First-principles data

RbLaSi2Te2O12 in P312 was studied in HSE06, where its calculated E_gap equals 5.38 eV.
BaSiTeO6 in P312 was studied in HSE06, where its calculated E_gap equals 5.33 eV.
Within DD-r²SCANH with spin-orbit coupling, La2AgPO2 in P63/mmc is found to have a calculated E_gap of 1.00 eV.
CuPS in Pnma was studied in r2SCAN, where its calculated E_gap equals 0.00 eV.
Ca2CuCl5 in P-1 was studied in HSE06, where its calculated E_gap equals 4.65 eV.
Experimentally, SnO2 (P42/mnm) has a band gap of 3.6 eV (300 K, optical). rutile SnO2 was studied in DD-RSH-CAM with spin-orbit coupling, where its calculated E_gap equals 4.23 eV.
Within HSE06, Hg3ZnS4 in P-43m is found to have a calculated E_gap of 1.04 eV.
ω-FeCu2Al7 was studied in HSE06, where its calculated E_gap equals 0.00 eV.
Within r2SCAN, wolframite-type ScTaO4 is found to have a calculated E_gap of 4.64 eV.
MgIn2N2 in P6_3/mmc was studied in r2SCAN, where its calculated E_gap equals 0.62 eV.
ZnBeSi2N4 in I-4 was studied in HSE06, where its calculated E_gap equals 4.79 eV.
ZrTaSi in I4/mmm was studied in r2SCAN, where its calculated E_gap equals 0.00 eV.